Calculations on Bi substituting for Si in CrSiTe3 in R-3 (1 in 6) with PBE+D3(BJ) yield a cell parameter a of 6.785 angstrom, a c lattice constant of 19.92 angstrom, an average nearest-neighbor distance at the 4-coordinate dopant site of 2.922 angstrom and a relative change in volume per atom of 1.737 %.
Calculations on an Al dopant on a Si site (Al_Si) (site 2 of 3) in Ge11Si3 in Cm (site fraction 1/9) with DFT (PBE) yield a cell parameter a of 6.992 angstrom, a unit cell dimension b of 4.033 angstrom, a c lattice constant of 23.13 angstrom, an average nearest-neighbor distance at the 4-coordinate dopant site of 2.489 angstrom and a relative change in volume per atom of 0.528 %.
Calculations on As substituting for P (8-fold site) in Sc3P2 in P4/m (6.25% As) with DFT (PBE) yield a cell parameter a of 10.12 angstrom, a c lattice constant of 3.769 angstrom, an average nearest-neighbor distance at the 8-coordinate dopant site of 2.866 angstrom and a relative change in volume per atom of 0.475 %.
Calculations on a Cl dopant on a Se site (Cl_Se) (6-fold site) in rhombohedral Bi2Se3 (doped with 8.33% chlorine) with PBE+D3(BJ) yield a cell parameter a of 4.191 angstrom, a c lattice constant of 28.12 angstrom, an average nearest-neighbor distance at the 6-coordinate dopant site of 3.118 angstrom and a relative change in volume per atom of 1.108 %.
With PBE+D3(BJ), we obtain for Zn substituting for Ga in GaS in R-3m (under +2.4% of biaxial strain in the (0001) plane, 1 in 14) a cell parameter a of 3.703 angstrom, a c lattice constant of 22.34 angstrom, an average nearest-neighbor distance at the 4-coordinate dopant site of 2.385 angstrom and a relative change in volume per atom of -1.568 %.
With DFT (PBEsol), we obtain for gamma-TaNO a cell parameter a of 13.06 angstrom, a unit cell dimension b of 3.866 angstrom, a c lattice constant of 6.698 angstrom, a crystallographic density Dx of 8.697 g/cm³, an average nearest-neighbor distance of 1.947 angstrom and an interaxial angle β in the conventional cell of 107.6 degrees. Experiment gives it a = 12.931, b = 3.874, c = 6.698 Å (powder X-ray diffraction, on the paper's own axes).
Calculations on VNb2CN2 in Amm2 with r2SCAN meta-GGA yield a cell parameter a of 2.805 angstrom, a unit cell dimension b of 2.920 angstrom, a c lattice constant of 15.11 angstrom, a crystallographic density Dx of 7.427 g/cm³, an average nearest-neighbor distance of 2.180 angstrom and a mean V–neighbor distance (6 nearest neighbors) of 2.158 angstrom.
Calculations on a Zn dopant on a Ga site (Zn_Ga) in Al2GaN3 in P63mc (site fraction 1/8) with DFT (PBE) yield a cell parameter a of 3.154 angstrom, a c lattice constant of 15.37 angstrom, an average nearest-neighbor distance at the 4-coordinate dopant site of 2.014 angstrom and a relative change in volume per atom of 0.183 %.
With DFT (PBEsol), we obtain for oP10-FeB4 a cell parameter a of 4.464 angstrom, a unit cell dimension b of 5.261 angstrom, a c lattice constant of 2.991 angstrom, a crystallographic density Dx of 4.684 g/cm³, an average nearest-neighbor distance of 1.757 angstrom and a mean Fe–neighbor distance (12 nearest neighbors) of 2.126 angstrom. Experiment gives FeB4 (Pnnm) a = 4.579, b = 5.298, c = 2.999 Å (orthorhombic Pnnm, single crystal X-ray diffraction, on the paper's own axes).
Calculations on ordered AlP0.5As0.5 in R3m with DFT (PBE) yield a cell parameter a of 3.973 angstrom and a c lattice constant of 38.91 angstrom.
With r2SCAN meta-GGA, we obtain for a sheet of Al8Te4SeS3 a cell parameter a of 7.718 angstrom, a unit cell dimension b of 13.37 angstrom and a height difference Δz between the highest and lowest atoms of 5.016 angstrom.
With r2SCAN meta-GGA, we obtain for IrLaGe in I41md a cell parameter a of 4.378 angstrom and a c lattice constant of 14.22 angstrom.
With DFT (PBE), we obtain for zinc-blende GeC in F-43m a cell parameter a of 4.605 angstrom.
Calculations on WNbSe3Te in P3m1 with PBE+D3(BJ) yield a cell parameter a of 3.389 angstrom and a c lattice constant of 13.01 angstrom.
With r2SCAN meta-GGA, we obtain for a Ga dopant on a Ge site (Ga_Ge) in ordered Sn1.5GeSi0.5N4 in Imm2 (site fraction 1/4) a cell parameter a of 6.045 angstrom, a unit cell dimension b of 6.130 angstrom, a c lattice constant of 8.574 angstrom, an average nearest-neighbor distance at the 6-coordinate dopant site of 2.112 angstrom and a relative change in volume per atom of 0.389 %.
With DFT (PBE), we obtain for an Al dopant on a Si site (Al_Si) (next to 4 Ge) in ordered Si0.5Ge0.5 in Amm2 (-1.2% biaxial strain in the (100) plane (cubic {110}), 6.25% Al substitution) a cell parameter a of 4.008 angstrom, a unit cell dimension b of 7.839 angstrom, a c lattice constant of 11.08 angstrom, an average nearest-neighbor distance at the 4-coordinate dopant site of 2.451 angstrom and a relative change in volume per atom of 0.293 %.
With DFT-LDA, we obtain for N substituting for O (site 3 of 3) in Ta2O5 in Cmmm (10% N) a cell parameter a of 3.787 angstrom, a unit cell dimension b of 13.05 angstrom, a c lattice constant of 3.844 angstrom, an average nearest-neighbor distance at the 2-coordinate dopant site of 1.916 angstrom and a relative change in volume per atom of 1.154 %.
With DFT (PBEsol), we obtain for a Ge dopant on an As site (Ge_As) in ordered GaAs0.25P0.75 in P-43m (site fraction 1/4) a cell parameter a of 5.491 angstrom, an average nearest-neighbor distance at the 4-coordinate dopant site of 2.390 angstrom and a relative change in volume per atom of -0.110 %.
With DFT (PBEsol), we obtain for WMoPt2 in Pmm2 a cell parameter a of 2.725 angstrom, a unit cell dimension b of 4.462 angstrom and a c lattice constant of 4.922 angstrom.
Calculations on TiPdSi2 in Pmn21 with DFT (PBE) yield a cell parameter a of 3.922 angstrom, a unit cell dimension b of 5.875 angstrom, a c lattice constant of 5.087 angstrom, a crystallographic density Dx of 5.964 g/cm³, an average nearest-neighbor distance of 2.553 angstrom and a shortest interatomic distance of 2.531 angstrom.
Calculations on CuCoLaSi2 in I-4m2 with DFT (PBEsol) yield a cell parameter a of 4.078 angstrom and a c lattice constant of 9.702 angstrom.
Calculations on a Cl dopant on a S site (Cl_S) (next to 3 In) in ordered In0.25Ga0.75Se0.5S0.5 in P3m1 (site fraction 1/8) with PBE+D3(BJ) yield a cell parameter a of 3.747 angstrom, a c lattice constant of 15.95 angstrom, an average nearest-neighbor distance at the 3-coordinate dopant site of 2.725 angstrom and a relative change in volume per atom of 0.271 %.
With DFT (PBEsol), we obtain for B substituting for C (site 4 of 4) in Si3C2 in R3m (6.25% B) a cell parameter a of 3.110 angstrom, a mean nearest-neighbor distance dNN of the dopant site of 1.645 angstrom and a relative change in volume per atom of 1.065 %.
With DFT-LDA, we obtain for ordered Hf0.5Zr0.5O2 in P21/c a cell parameter a of 5.769 angstrom, a unit cell dimension b of 4.798 angstrom and a c lattice constant of 5.768 angstrom.